r²SCAN shifted to the HSE06 gap + SOC run on orthorhombic CsPbBr3 finished: static refractive index n(0) = 2.12, optical dielectric constant = 4.50, refractive index at 589 nm = 2.35, long-wavelength birefringence = 0.061, birefringence value (Δn) at λ = 589 nm = 0.176, photon energy hν at the 1 per micron onset of direct absorption = 1.68 eV
r²SCAN shifted to the HSE06 gap run on BaTeO4 [I41/a, no. 88] finished: static refractive index n(0) = 1.81, optical dielectric constant = 3.27, refractive index at 589 nm = 1.84, long-wavelength birefringence = 0.013, birefringence value (Δn) at λ = 589 nm = 0.013, ν_d = 36
r²SCAN+rVV10 shifted to the HSE06 gap run on Na2InNpCl8 [P-1, no. 2] finished: static refractive index n(0) = 1.74, optical dielectric constant = 3.04, refractive index at 589 nm = 1.79, long-wavelength birefringence = 0.083, birefringence value (Δn) at λ = 589 nm = 0.119, photon energy hν at the 1 per micron onset of direct absorption = 2.74 eV
r²SCAN+rVV10 shifted to the HSE06 gap run on CsNaPaCl6 [P-31c, no. 163] finished: static refractive index n(0) = 1.57, optical dielectric constant = 2.46, refractive index at 589 nm = 1.59, long-wavelength birefringence = 0.001, birefringence value (Δn) at λ = 589 nm = 0.001, ν_d = 48
r²SCAN+rVV10 shifted to the HSE06 gap run on C16H18N4O4 [P-1, no. 2] finished: static refractive index n(0) = 1.77, optical dielectric constant = 3.13, refractive index at 589 nm = 1.83, long-wavelength birefringence = 0.545, birefringence value (Δn) at λ = 589 nm = 0.667, photon energy hν at the 1 per micron onset of direct absorption = 3.47 eV
r²SCAN shifted to the HSE06 gap run on NaLiZnF4 [Cmcm, no. 63] finished: static refractive index n(0) = 1.38, optical dielectric constant = 1.90, refractive index at 589 nm = 1.39, long-wavelength birefringence = 0.018, birefringence value (Δn) at λ = 589 nm = 0.019, ν_d = 86
r²SCAN+rVV10 shifted to the HSE06 gap run on Rb3TlCl6 [P21/c, no. 14] finished: static refractive index n(0) = 1.73, optical dielectric constant = 3.01, refractive index at 589 nm = 1.78, long-wavelength birefringence = 0.015, birefringence value (Δn) at λ = 589 nm = 0.016, ν_d = 22
r²SCAN+rVV10 shifted to the HSE06 gap run on C14H10MnN6O4 [Cc, no. 9] finished: static refractive index n(0) = 1.67, optical dielectric constant = 2.80, refractive index at 589 nm = 1.71, long-wavelength birefringence = 0.129, birefringence value (Δn) at λ = 589 nm = 0.139, ν_d = 30
r²SCAN shifted to the HSE06 gap run on Y2NCl3 [Pbcn] finished: static refractive index n(0) = 2.00, optical dielectric constant = 3.99, refractive index at 589 nm = 2.05, long-wavelength birefringence = 0.048, birefringence value (Δn) at λ = 589 nm = 0.055, ν_d = 29
r²SCAN+rVV10 shifted to the HSE06 gap run on CuZnBr4 [I-4] finished: static refractive index n(0) = 2.02, optical dielectric constant = 4.08, refractive index at 589 nm = 2.44, long-wavelength birefringence = 0.186, birefringence value (Δn) at λ = 589 nm = 0.089, photon energy hν at the 1 per micron onset of direct absorption = 2.00 eV
r²SCAN shifted to the HSE06 gap run on LaNb3O9 [C2] finished: static refractive index n(0) = 2.19, optical dielectric constant = 4.81, refractive index at 589 nm = 2.27, long-wavelength birefringence = 0.036, birefringence value (Δn) at λ = 589 nm = 0.042, ν_d = 21
r²SCAN shifted to the HSE06 gap run on GeO2 [Ama2, no. 40] finished: static refractive index n(0) = 1.59, optical dielectric constant = 2.52, refractive index at 589 nm = 1.60, long-wavelength birefringence = 0.015, birefringence value (Δn) at λ = 589 nm = 0.016, ν_d = 50; vs expt.: GeO2 (P42/mnm): electronic permittivity = 4.1 (in the basal plane); GeO2 (hexagonal, P3121): refractive index = 1.71, size of the birefringence = 0.04